Computed values

NiCu3 [C2/m], +1.5% biaxial strain in the (001) plane by EAM (force field) => total energy per atom referenced to zero strain 2.878 meV/atom, average of the two in-plane principal stresses (tension taken as positive) 2.536 GPa
CoNiGeSi [Pm], -2.4% uniaxial strain along [100] by r2SCAN meta-GGA => DOS within ~0.2 eV of EF 0.274 states/eV per atom
Ga3AlN4 [Cm], +3% uniaxial strain along [001] by GFN1-xTB (tight binding) => total energy per atom referenced to zero strain 5.045 meV/atom, σ_uniaxial (tensile > 0) 4.205 GPa
AuSn2 [Fm-3m], on the lattice of IrSn2 by PBEsol+SOC => DOS within ~0.2 eV of EF 0.495 states/eV per atom
NiCu2Al [F-43m] by DFT (PBE) => lattice parameter a 5.794 Å, D_calc 7.266 g/cm³, mean distance to the closest neighbouring atom 2.509 Å
CoCu3 [Cmmm] by DFT (PBE) => DOS within ~0.2 eV of EF 0.679 states/eV per atom, average Fermi velocity 3.450 10⁵ m/s, spin polarization P close to the Fermi level -48.46 %, highest spin moment of any atom 1.331 μ_B
PbSiP2 [P3m1] by PBE+D3(BJ) => lattice parameter a 3.720 Å, c 8.462 Å, D_calc 4.866 g/cm³, mean distance to the closest neighbouring atom 2.347 Å, minimum first-shell distance around Pb 2.632 Å, d_max from Pb to its first coordination shell 2.632 Å
Ag2SeTe [R-3m] by PBE+D3 => formation energy per atom -0.04 eV per atom
FeNbAs2Cl2 [P-6m2], no spin by r2SCAN meta-GGA => DOS within ~0.4 eV of EF 0.512 states/eV per atom
Ge2PbC3 [P3m1] by r2SCAN+D3(BJ) => volume 14.4 Å³ per atom
8H-SiC [P63mc], -1% uniaxial strain along [1-100] by Vashishta (force field) => volume 10.3 Å³ per atom; vs measured: unstrained SiC (8-layer polytype, P63mc): volume = 10.34 Å³/atom (diffraction)
In2GaAlN4 [P3m1] by GFN1-xTB (tight binding) => volume 15.0 Å³ per atom